Simulation summary

At the PBE0 level, In₆PSb₅ (#25) (remark: doubtful) shows a computed smallest direct gap of 0.695 eV.
According to PBEsol, MnK₂GeF₆ (#148) (120° spin spiral) has a computed band gap of 2.12 eV.
According to HISS, Ga₂CaSe₂Te₂ (#66) has a lowest optical phonon at the zone centre (negative if imaginary) of 36.30 cm⁻¹.
According to r2SCAN, RhCs₄O₄ (#12) has a formation energy of -1.31 eV per atom.
At the r2SCAN level, SnIr (#166) shows a volume of 17.9 Å³ per atom. Measurements on SnIr (P63/mmc) find a volume of 19.05 Å³/atom (diffraction).
At the r²SCAN+D3(BJ) level, RuO₄ (#15) (+1% biaxial strain parallel to (001)) shows a mean electron effective mass of 2.33 electron masses.
At the HSE06 level, SnLa₄AsTe₂ (#10) shows a density of states within about 0.2 eV of the Fermi level of 0.291 states/eV per atom, a shear modulus (Hill average) of 33.43 GPa, a Young's modulus (Hill average) of 83.88 GPa, a Poisson's ratio (Hill average) of 0.255, a longitudinal speed of sound in a polycrystal of 4.028 km/s and a transverse speed of sound in a polycrystal of 2.311 km/s.
According to PET-OMat-S (machine-learned potential), In₄P₂BiSb (#25) has a lowest optical phonon at the zone centre (negative if imaginary) of 32.29 cm⁻¹.